Computed values

With DFT-PBEsol, we obtain for Mn3AuZn2 (Cmmm) (-1.6% uniaxial strain along [001]) an atomic volume of 13.8 Å³ per atom. With DFT-PBEsol, we obtain for WMoGeSi3 (Amm2, #38) a DOS within ~0.2 eV of EF of 0.101 states/eV per atom. With GFN1-xTB (tight binding), we obtain for WMoS4 (tungsten molybdenum sulfide) (P-6m2, #187) (remark: doubtful: it relaxed to a cell whose proportions differ from the given one's by over 8%) a calculated E_gap of 0.93 eV. Experimentally, WMoS4 (alloy, P63/mmc) has a band gap of 1.4 eV (photoluminescence at ambient conditions). With PET-OMat-S+D3(BJ) (machine-learned potential), we obtain for ZrSn3S8 (zirconium tin sulfide) (R-3m, #166) an atomic volume of 23.0 Å³ per atom. Calculations on In2PBi (R3m) with PET-OMat-S (machine-learned potential) yield an atomic volume of 33.0 Å³ per atom. With DFT-PBE, we obtain for TaW2N3 (tantalum tungsten nitride) (P-6m2, #187) (-2% biaxial strain in the (0001) plane) an atomic volume of 10.2 Å³ per atom. Calculations on Cd2STe (R3m, #160) with MACE-MPA-0 (machine-learned potential) yield a single-crystal elastic constant C44 of 11.88 GPa, a νH of 0.347, a longitudinal wave velocity of the polycrystalline aggregate of 3.381 km/s, a transverse sound velocity vt of the polycrystalline aggregate of 1.638 km/s and a Debye temperature derived from elastic moduli of 173.9 K. With DFT (LDA), we obtain for zinc-blende gallium antimonide (-1.5% uniaxial strain along [110]) an atomic volume of 27.5 Å³ per atom.